First-principles data

[DFT-PBEsol] Fe3NiB4 in Pmn21, no. 31, +1.5% isotropic strain within the (100) plane: D(E) averaged from about 0.4 eV below to about 0.4 eV above EF = 0.639 states/eV per atom, spin polarization near EF = -47.33 %, largest local spin magnetic moment μ_spin = 1.201 μ_B, average in-plane normal stress (+ tensile, − compressive) = 6.487 GPa
[PET-OMat-S (machine-learned potential)] HgZnS2 in P3m1, no. 156, +2% isotropic strain within the (11-20) plane: total energy per atom referenced to zero strain = 5.806 meV atom⁻¹, average in-plane normal stress (+ tensile, − compressive) = 1.965 GPa
[DFT-PBE] MnIrGe in Pnma, no. 62: lattice parameter along the a axis = 6.090 Å, unit-cell edge length b = 3.968 Å, lattice parameter c = 7.486 Å
[DFT-HSE06] NbPO5 in P4/nmm, no. 129, P4/nmm symmetry prior to optimization: computed direct band gap = 5.237 eV
[DFT-PBE] InGa3Al2N6 in P3m1, no. 156, +2.25% isotropic strain within the (0001) plane: computed E_gap = 1.10 eV
[MACE-MPA-0 (machine-learned potential)] Hf2TiNiSi4 in Pm: heat of formation = -0.60 eV/atom
[PBE+D3(BJ)] WTi2ReS8 in P-6m2, no. 187: density = 5.663 g/cm³, nearest-neighbor distance averaged over all atoms = 2.407 Å, lattice parameter along the a axis = 3.233 Å, lattice parameter c = 23.40 Å, mean distance between the titanium site and the 6 closest atoms = 2.409 Å
[rSCAN] BiTaSe4 in Cmmm, no. 65: D(E) averaged from about 0.2 eV below to about 0.2 eV above EF = 0.167 states/eV per atom
[vdW-DF2] Bi4S3Se3, sheet: electron affinity χ = 5.62 eV
[PET-OMAD-S (machine-learned potential)] Sc3GaAlN5 in Cm, no. 8: bulk modulus = 213 GPa
[DFT-PBEsol] HfZrSi2O8 in I-4m2, no. 119: volume = 10.8 A^3/atom
[DFT-PBE] Cs6OCl4 in R-3c, no. 167: lattice parameter along the a axis = 13.58 Å, lattice parameter c = 16.95 Å, density = 3.516 g/cm³, nearest-neighbor distance averaged over all atoms = 3.135 Å, minimum distance from Cl to its nearest neighbors = 3.474 Å, maximum distance from Cl to its first-shell neighbors = 3.905 Å [measured: a = 13.247, c = 16.58 Å (diffraction)]
[HSE06@PBE] B1 CsCl: computed E_gap = 6.27 eV [measured: CsCl (CsCl type, Pm-3m): band gap 8.3 eV (mostly low-temperature values)]
[optB86b-vdW] LiPtCd2 in Fm-3m: volume = 17.2 A^3/atom
[PET-OMAD-S (machine-learned potential)] GaAlAs2 in P-4m2, no. 115, -1.5% isotropic strain within the (001) plane: volume = 22.5 A^3/atom
[DFT-PBEsol] ScLaSi2O7 in C2: mean distance between the lanthanum site and the 6 closest atoms = 2.424 Å
[DFT-r2SCAN] SnGeO4 in Immm, no. 71: relative energy E_rel (reference: Cmmm ordering) = -0.133 meV atom⁻¹
[vdW-DF-cx] Mg3B5C in Amm2, +2.4% biaxial strain in the (010) plane, other dimensions held: D(E) averaged from about 0.2 eV below to about 0.2 eV above EF = 0.160 states/eV per atom
[DFT-r2SCAN] InAlGa2As2Sb2 in Pm, no. 6 (remark: doubtful: it includes the strain energy of another functional's geometry): heat of formation = -0.32 eV/atom
[DFT-PBEsol] Cd4Se3Te in P3m1, +3% uniaxial strain along [0001]: computed E_gap = 0.00 eV
[DFT (LDA)] TiBi2AlO6 in R-3, -1.2% biaxial strain in the (0001) plane: D(E) averaged from about 0.2 eV below to about 0.2 eV above EF = 0.332 states/eV per atom
[GFN1-xTB (tight binding)] SnSi4Ge5 in I-4m2, no. 119, under uniaxial strain of +1% in the [110] direction: total energy per atom referenced to zero strain = 0.532 meV atom⁻¹, tension-positive uniaxial stress = 0.719 GPa
[DFT-PBE] Nb8Al2C3N3 in P-3m1, no. 164: lattice parameter along the a axis = 3.119 Å, lattice parameter c = 24.37 Å, density = 7.078 g/cm³, nearest-neighbor distance averaged over all atoms = 2.268 Å, minimum distance from Nb to its nearest neighbors = 2.145 Å, maximum distance from Nb to its first-shell neighbors = 2.268 Å
[DFT-PBE] Ta4SeTe, sheet, +0.75% uniaxial strain in its plane, at right angles to a shortest lattice vector: work function Φ = 3.79 eV